First-principles data

DFT (PBEsol) predicts that the (112̄0) facet of In₂GaAl₂P₅ in #160 (4.0 Å film) (remark: doubtful: it includes the strain energy of another functional's geometry) has a surface energy of 0.64 J/m2. PBE+D3(BJ) predicts that a neutral vacant antimony site (Va_Sb) (site 1 of 2) in InSbSeTe₂ in #8 (30-atom cell) (remark: doubtful) has a computed gap between filled and empty levels of 0.000 eV. DFT (PBEsol) gives a cadmium dopant on a zinc site (Cd_Zn) in MoSi2-type Ti₂Zn in #139 (1 in 9) a density of states within about 0.4 eV of the Fermi level of 0.905 states/eV per atom. DFT (r2SCAN) predicts that the (010) facet of InGaPAs in #8 (10.2 Å film) has a computed band gap of 1.17 eV. DFT (PBEsol) predicts that Ag₄Br₃Cl in #221 has a mean electronic relative permittivity of 6.224, a long-wavelength refractive index (mean over directions) of 2.495 and a birefringence (extraordinary less ordinary index) of 0.000. PET-OMat-S (machine-learned potential) gives the (110) surface of Nb3NiZn in I4mm (4.7 Å film) a surface energy of 1.69 J/m2. rev-vdW-DF2 gives rock-salt scandium arsenide in #225 a volume of 20.3 Å³/atom. In experiments on it, the volume is 20.39 Å³/atom (diffraction). PW91 gives Nb substituting for Zr (site 1 of 2) in HfZr2TiSi4 in Pm (25% Nb) a density of states within about 0.4 eV of the Fermi level of 0.379 states/eV per atom. PBE0@PBE gives a sheet of SnGeS₂Se₂ in #6 (3 layers) (remark: doubtful) an ionization energy of 6.32 eV. optB86b-vdW predicts that the (110) facet of zinc-blende SiGe in #216 (9.9 Å film, hydrogen-capped) has an ionization energy of 4.69 eV. PBE+D3(BJ) predicts that Hf₂S₂TeSe in #2 (remark: doubtful: it relaxed to a cell whose proportions differ from the given one's by over 8%) has a volume of 24.4 Å³/atom. DFT (PBE) gives the (100) facet of TiGeSi in #43 (4.9 Å film) a work function of 4.67 eV. MACE-MPA-0 (machine-learned potential) gives the (110) facet of beta′-CuZn (8.4 Å film) a surface energy of 1.02 J/m2. DFT (PBEsol) predicts that a neutral In vacancy in MgInAlO4 in Imma (28-atom cell, from the pure elements) has a formation energy of 8.08 eV. DFT (PBEsol) predicts that the (112̄0) facet of Mg₂ZnO₃ in #164 (9.0 Å film) has an electron affinity of 3.35 eV. DFT (PBE) predicts that the (010) facet of VRuO₄ in #14 (9.5 Å film) (remark: doubtful: it includes the strain energy of another functional's geometry) has a surface energy of 0.76 J/m2.